Simulation summary

With HSE, we obtain for double perovskite Cs<sub>2</sub>AgInBr<sub>6</sub> a calculated band gap of 1.17 eV. In experiments on Cs2AgInBr6 (Fm-3m), the optical gap is 2.36 eV (powder, diffuse reflectance).

Calculations on monoclinic Y<sub>4</sub>ScInN<sub>6</sub> in Cm, no. 8 with LDA yield an electron band mass of 0.28 mₑ.

With LDA, we obtain for the (111) surface of Sc3Al in Pm-3m (10.1 Å film) an electronic density of states near the Fermi level (within about 0.2 eV) of 1.586 states/eV per atom.

Calculations on Mg2SnSiN4 in I-4 with SevenNet-0 (machine-learned potential) yield a frequency of the lowest Γ-point optical mode (negative values denote imaginary frequencies) of 218.2 cm-1.

Calculations on cubic Laves phase NbCo<sub>2</sub> with optB86b-vdW yield an electronic density of states near the Fermi level (within about 0.4 eV) of 1.600 states/eV per atom, a near-E<sub>F</sub> spin polarization of -0.45 % and a maximum local spin moment of 0.021 μ_B.

Calculations on monoclinic Al<sub>12</sub>As<sub>9</sub>Sb<sub>2</sub>P in Pm, no. 6 with HSE (remark: doubtful: it includes the strain energy of another functional's geometry) yield a formation energy referenced to the Pmm2 phases of Al<sub>4</sub>As<sub>3</sub>Sb and Al<sub>4</sub>As<sub>3</sub>P of 4.030 meV atom⁻¹.

Calculations on orthorhombic YIn<sub>3</sub>N<sub>4</sub> in Pmmm, no. 47 with RPBE yield an electronic density of states near the Fermi level (within about 0.4 eV) of 0.023 states/eV per atom.

With GGA-PBE, we obtain for CsAlSO in Imma a hole conductivity effective mass (directional harmonic mean) of 0.888 mₑ, a G<sub>VRH</sub> of 26.45 GPa, a Young's modulus E in the Hill approximation of 68.03 GPa, a highest Γ-point phonon frequency of the simulation cell of 954.2 cm-1, an isotropic Poisson ratio (VRH) of 0.286 and a longitudinal wave velocity of the polycrystalline aggregate of 5.015 km/s.

With revTPSS, we obtain for neutral antisite ruthenium on the germanium sublattice in rhombohedral Ru<sub>4</sub>GeSi<sub>3</sub> in R3, no. 146 (pure-element reservoirs, 32-atom supercell) (remark: doubtful: it includes the strain energy of another functional's geometry) a formation enthalpy of 2.44 eV.

With rigid-ion Morse (force field), we obtain for the (110) surface plane of stishovite (SiO<sub>2</sub>) (8.9 Å thick layer) a surface energy γ of 1.99 J m-2. Experimentally, SiO2 (phase not stated) has a mean surface energy of 0.287 J/m² (surface free energy in vacuo).

With PBE+D3(BJ), we obtain for a neutral phosphorus self-interstitial in cubic Al<sub>3</sub>InP<sub>4</sub> in P-43m, no. 215 (32-site supercell) (remark: doubtful) a net magnetic moment of the simulation cell (spin only) of 0.327 μ_B and a maximum local spin moment of 0.177 μ_B.

Calculations on the neutral sulfur vacancy in a sheet of WSSe (pure-element reservoirs, 36-atom supercell) with r²SCAN yield a formation enthalpy of 3.32 eV.